Computed values

compound	space group	case	theory	calculated VBM–CBM gap [eV]	experiment
(11-20) Cd$_5$SSe$_4$ surface	R3m	4.3 Å slab	RPBE	2.25	-
LuScAlN$_3$	Imm2	-	DFT (LDA)	0.21	-
Sr$_2$ZrTiO$_6$	P4/mmm	-	revPBE	2.27	-
B2AsSb	R3m	(11-20) surface, 7.1 Å film	DFT (LDA)	0.37	-
RbGeCl3	P21/m	-	HSE06@PBE	4.51	optical gap 3.9 eV (powder, UV-visible absorption edge)
ZrGeO4	I-4m2	-	DFT-PBE	2.84	-
(001) monoclinic hafnium oxide surface	P2$_1$/c	7.9 Å slab	HSE06@PBE	6.09	bulk HfO2 (monoclinic, P21/c): band gap 5.8 eV
(110) BaCuInH$_6$ surface	F-43m	8.1 Å slab	DFT-PBEsol	0.00	-
(11-20) RbCd$_4$As$_3$ surface	R-3m	4.5 Å slab	DFT-PBE	1.27	-
Ta$_4$CoNi	I422	-	revPBE	0.00	-
(11-20) Hg$_3$SeTe$_2$ surface	P3m1	9.0 Å slab	PW91	0.59	-
MgAl2	-	(0001) film, about 7 Å thick ({111} on the underlying cubic axes), with Tl for the outermost Al	DFT-PBEsol	0.00	-